Q: What does r²SCAN give for Na2SrGeS4 (space group R3c)?
A: The theoretical least direct gap is 3.18 eV.
When Na2SrGeS4 (R3c) is measured, the optical gap is 3.8 eV (at an unstated temperature, from the absorption edge).

Q: What does r2SCAN+U+rVV10 give for MnIn2SnCl6 (space group R-3, no. 148)?
A: The electron density of states mass is 0.74 m_e, the effective density of conduction states at 300 K is 1.6e+19 per cm³, the distance to the next conduction band of its spin is 0.39 eV, the hole mass is 1.5 m_e, the hole density of states mass is 1.9 m_e and the effective density of valence states at 300 K is 6.6e+19 per cm³.

Q: What does HSE give for GaTaO4 (space group I41md, no. 109)?
A: The theoretical band gap is 4.05 eV.
In experiments on GaTaO4 (P2/c), the band gap is 4.61 eV (powder, diffuse reflectance).

Task: estimate the r2SCAN+rVV10 result for TlLaSiSe4 (space group P21/m).
Answer: mean Bader basin volume (Tl) 30.8 Å³, mean Bader basin volume (La) 22.1 Å³, mean Bader basin volume (Si) 7.8 Å³ and mean Bader basin volume (Se) 34.2 Å³

Task: estimate the r2SCAN shifted to the HSE06 gap result for AgCmS2 (space group P21/c, no. 14).
Answer: refractive index at long wavelengths 2.81, electronic permittivity 7.89, refractive index at 589 nm 3.11, birefringence at long wavelengths 0.087, birefringence at 589 nm 0.131 and onset of direct absorption at 1 per μm 2.60 eV

Q: What does r²SCAN give for YSc2Al3 (space group P4/mmm, no. 123)?
A: The states at the Fermi level is 0.38 per eV per atom.

Q: What does r²SCAN give for Sr7Sn3O2 (space group Cmmm)?
A: The states at the Fermi level per eV per atom of its element (Sr 4d) is 0.23, the states at the Fermi level per eV per atom of its element (Sn 5s) is 0.028, the states at the Fermi level per eV per atom of its element (Sn 5p) is 0.74 and the states at the Fermi level per eV per atom of its element (O 2p) is 0.014.

Task: estimate the r²SCAN result for ScPtAl4 (space group Cmcm).
Answer: volume 17.4 Å³ per atom